Computed values

At the HSE06+BSE level, orthorhombic BaIBr (Pnma, orthorhombic) shows a refractive index n at 589 nm with electron-hole interaction of 2.189.
At the G0W0+BSE level, tetragonal YBiO2I2 (P4mm, tetragonal) (+3% (001) biaxial strain) shows a refractive index n at 589 nm with electron-hole interaction of 2.571.
At the HSE06+BSE level, AlSiCN (P3m1) (-3% biaxial strain in the (11-20) plane) shows a refractive index n at 589 nm with electron-hole interaction of 2.508.
At the HSE06+BSE level, trigonal Ga2AlN3 (P3m1, trigonal) (+3% strain along [0001], no Poisson relaxation) shows a refractive index n at 589 nm with electron-hole interaction of 2.369.
When unstrained HfO2 (phase not stated) is measured, the refractive index is 1.95 (infrared). At the HSE06+BSE level, polar orthorhombic HfO2 (Pca2_1, orthorhombic) (uniaxial [010] strain of -3%) shows a refractive index n at 589 nm with electron-hole interaction of 2.255.
According to HSE06+BSE, rhombohedral ordered Mg1.5Zn0.5SiO4 (R-3m, rhombohedral) has a refractive index n at 589 nm with electron-hole interaction of 1.775.
At the G0W0+BSE level, monoclinic ordered MgTe0.75S0.25 (Cm, monoclinic) shows a refractive index n at 589 nm with electron-hole interaction of 2.395.
At the HSE06+BSE level, Ruddlesden-Popper Ba2SnO4 (I4/mmm) (-1% uniaxial strain along [110]) shows a refractive index n at 589 nm with electron-hole interaction of 2.136.
At the HSE06+BSE level, monoclinic Sr5CaO6 (C2/m, monoclinic) shows a refractive index n at 589 nm with electron-hole interaction of 2.004.
At the G0W0+BSE level, ZnGa2SiN4 (I-42m) (on the lattice of ZnIn2SiN4) shows a refractive index n at 589 nm with electron-hole interaction of 2.517.
As measured, GaAl2N3 (alloy, P63mc) has a refractive index of 2.174 (film, in the basal plane, prism coupling at 632.8 nm). At the G0W0+BSE level, orthorhombic GaAl2N3 (Immm, orthorhombic) ((010) in-plane biaxial strain of +1.5%, no out-of-plane cell relaxation) shows a refractive index n at 589 nm with electron-hole interaction of 2.408.
According to HSE06+BSE, hexagonal ordered Cs0.5Rb0.5LaO2 (P-6m2, hexagonal) has a refractive index n at 589 nm with electron-hole interaction of 2.065.
At the HSE06+BSE level, monoclinic MgAl2Se2S2 (P2, monoclinic) shows a refractive index n at 589 nm with electron-hole interaction of 2.379.
According to HSE06+BSE, orthorhombic ordered K0.75Rb0.25Br (Cmmm, orthorhombic) has a refractive index n at 589 nm with electron-hole interaction of 1.809.
According to HSE06+BSE, tetragonal ordered SrGe0.5Si0.5N2 (I-4, tetragonal) has a refractive index n at 589 nm with electron-hole interaction of 2.362.
Experimentally, unstrained AgAlS2 (chalcopyrite, I-42d) has a refractive index of 2.3. At the HSE06+BSE level, rhombohedral AgAlS2 (R-3m, rhombohedral) (uniaxial [1-100] strain of -3.6%) shows a refractive index n at 589 nm with electron-hole interaction of 2.934.